LAK predicts that hematite (Fe₂O₃) (remark: in its own antiferromagnetic order) has a net spin moment of 0.0 μB per atom. In experiments on Fe2O3 (R-3c), the saturation moment per atom is 0.002 μB (α (hematite), in a saturating field, along perpendicular to [111], weak ferromagnetic moment of canted antiferromagnet). HSE06 gives orthorhombic Bi₆Cu₃S₁₀I in Pnma, no. 62 a lattice parameter along the a axis of 17.622 Å, a unit cell dimension b of 4.003 Å and a unit-cell edge length c of 27.500 Å. Experiment gives it a = 17.476, b = 4.008, c = 27.391 Å (296 K, diffraction, on the paper's own axes). optB86b-vdW predicts that orthorhombic NdGaO₃ (neodymium gallium oxide) in Pnma, no. 62 (remark: without LO-TO splitting) has a highest optical phonon frequency at Γ of 660 cm⁻¹. MS2 gives tetragonal PdSe (palladium selenide) in P4₂/mbc, no. 135 a V/N of 20 Å3/atom. As measured, PdSe (P42/mbc) has a volume of 19.50 Å³/atom (153 K, diffraction). G0W0 from r2SCAN gives monoclinic Bi₂Hg₃S₂Cl₈ in C2/m, no. 12 (r2SCAN+rVV10 optimized structure) a theoretical band-gap energy of 4.6 eV. Experiment gives it a band gap of 3.26 eV (optical measurement). RPBE predicts that Heusler Ni2VSn in Fm-3m has a V/N of 14 Å3/atom. When it is measured, the volume is 13.74 Å³/atom (diffraction). BLYP gives CaF2 in Fm-3m (remark: of the electrons alone, at long wavelengths) a RI of 1.49 and a double refraction of 0.000. Experiment gives it a refractive index of 1.431 (at 800 nm). Experiment gives CaF2 (Fm-3m) a size of the birefringence of 0.0025 (evaporated film, from columnar microstructure, optic axis normal to film). BEEF-vdW predicts that γ-InSe has a theoretical minimum vertical gap between the valence and conduction bands of 0.47 eV. Experiment gives it a smallest direct gap of 1.35 eV (rhombohedral). r2SCAN+U, with Nd³⁺ and U = 5 eV gives NdB6 in Pm-3m (on the r2SCAN structure) a theoretical band-gap energy of 0.0 eV. r2SCANh gives K2EuGeSe5 in P21/c a formation energy from the elements of -1.2 eV per atom. r2SCAN with spin-orbit coupling predicts that Cs3Sb2I9 in P-3m1 (on the r2SCAN+rVV10 structure) has a theoretical band-gap energy of 1.4 eV. Experimentally, it has a band gap of 1.95 eV (layered polymorph, powder, UV-vis reflectance). PBE+D3 predicts that orthorhombic TlHgCl₃ (thallium mercury chloride) in Pnma, no. 62 (remark: D3 may have made this false) has a V/N of 28 Å3/atom. PBE gives columbite CaNb₂O₆ a lattice parameter along the a axis of 15.085 Å, a unit cell dimension b of 5.917 Å and a unit-cell edge length c of 5.242 Å. Experimentally, CaNb2O6 (Pbcn) has a = 14.986, b = 5.748, c = 5.225 Å (powder, X-ray diffraction, on the paper's own axes). revPBE+D3 predicts that DyVO4 in I41/amd (remark: 4f levels left out) has a theoretical band-gap energy of 3.0 eV. Measurements on DyVO4 (I41/amd) find a band gap of 3.65 eV (powder, diffuse reflectance). rev-vdW-DF2 predicts that PtHg2 in P4/mmm has a formation energy from the elements of 0.0 eV per atom. Measurements on it find a formation enthalpy of -5.5 kcal/mol. QSGW gives monoclinic RbAuI₃ (rubidium gold iodide) in C2/m, no. 12 (r2SCAN+rVV10 optimized structure) a theoretical minimum vertical gap between the valence and conduction bands of 1.63 eV. r2SCAN predicts that Fe3P in I-4 has a V/N of 11 Å3/atom. revPBE+D3 predicts that AuBe5-type ZrNi5 in F-43m has a net spin moment of 0.1 μB per atom. HSE06 predicts that orthorhombic CsPbI₂Br in Pnma, no. 62 has a V/N of 46 Å3/atom. When CsPbI2Br (P21/m) is measured, the volume is 48.16 Å³/atom (295 K, diffraction). vdW-DF3-opt2 gives α-Co₂SiO₄ (remark: in its own antiferromagnetic order) a net spin moment of 0.0 μB per atom. PBE+D3 gives α-Na₂MoO₄ a formation energy from the elements of -2.1 eV per atom. In the lab, it shows a formation enthalpy of -368 kcal/mol, or -2.28 eV/atom (298 K). optB88-vdW gives hexagonal Ti₃GeC₂ in P6₃/mmc, no. 194 (remark: without LO-TO splitting) a highest optical phonon frequency at Γ of 659 cm⁻¹. Experimentally, Ti3GeC2 (P63/mmc) has a highest zone-centre phonon of 664 cm⁻¹ (highest Raman-active mode, A1g, Raman spectroscopy). optB86b-vdW gives hexagonal PbTaSe₂ (lead tantalum selenide) in P6̄m2, no. 187 a lattice parameter along the a axis of 3.452 Å and a unit-cell edge length c of 9.421 Å. Experimentally, it has a = 3.45, c = 9.35 Å (alpha phase, hexagonal, X-ray diffraction). optB86b-vdW predicts that α-CuInSe₂ has an isotropic shear modulus of 20.3 GPa, a polycrystalline elastic modulus E of 54.6 GPa, an isotropic Poisson's ratio of 0.343, an elastic stiffness c11 of 73.3 GPa, an elastic stiffness c12 of 49.8 GPa and an elastic stiffness c13 of 50.0 GPa. Experimentally, it has a shear modulus of 21.81 GPa (polycrystal, 295 K, from pulse-echo speeds of sound), a Young's modulus of 68.8 GPa (chalcopyrite, ultrasound) and a Poisson's ratio of 0.35 (polycrystal, 295 K, from pulse-echo speeds of sound).